DFT results

Crystal & Symmetry & Case & measured & Functional & Remark & Result \\
\hline
K$_2$TaNbO$_6$ & No. 225 & at 7.5 GPa & - & DFT-r2SCAN & - & cell volume per atom 12 Å^3/atom \\
Cu$_2$InGaO$_4$ & No. 164 & - & - & DFT-r2SCAN & - & compression modulus 153 GPa \\
rock-salt BaO & No. 225 & - & - & rev-vdW-DF2 & - & Γ-point frequency of the computational cell's topmost phonon branch 181.3 cm-1 \\
TiMoHf$_2$ & No. 225 & - & - & DFT-PBE & doubtful & lowest ω$_{opt}$(Γ) (< 0 if imaginary) 81.21 cm-1 \\
Pb$_5$C$_3$Ge$_2$ & No. 156 & at 0.5 GPa & - & DFT-PBEsol & - & cell volume per atom 22 Å^3/atom \\
cubic ScN & - & - & ScN (Fm-3m): highest zone-centre phonon = 340.7 cm⁻¹ (film, spectroscopic ellipsometry) & DFT-r2SCAN & without LO-TO splitting & highest-frequency Γ mode without LO–TO splitting 306 cm-1 \\
wurtzite MgTe & - & +1% uniaxial strain along [1-100] & - & DFT (LDA) & - & directionally averaged hole effective mass (harmonic mean) 0.443 m₀ \\
chalcopyrite CuGaTe$_2$ & - & on the lattice of CuAlTe2 & unstrained CuGaTe2 (chalcopyrite, I-42d): bulk modulus = 44 GPa & DFT-PBEsol & - & compression modulus 56 GPa \\